{"compound": "β-Ge3N4", "method": "GGA-PBEsol", "remark": "without LO-TO splitting", "highest optical phonon frequency at Γ [cm^-1]": 890, "expt.": "Ge3N4 (Fd-3m): highest zone-centre phonon 856 cm⁻¹ (powder, Raman spectroscopy)"}
{"compound": "GeSn5N8", "space_group": "I-4", "method": "GGA-PBE", "ρ [g cm⁻³]": 6.300, "mean NN distance [Å]": 1.996, "unit cell dimension a [Å]": 7.479, "unit-cell edge length c [Å]": 7.335, "mean distance between the tin site and the 4 closest atoms [Å]": 2.070}
{"compound": "rhombohedral NaY2FeO6", "space_group": "#148", "system": "+1.5% [0001] uniaxial strain", "method": "r²SCAN", "cell volume per atom [A^3/atom]": 11.8}
{"compound": "orthorhombic Zr3Ge3N8", "space_group": "#44", "system": "+1% [001] uniaxial strain", "method": "GGA-PBE", "cell volume per atom [A^3/atom]": 12.6}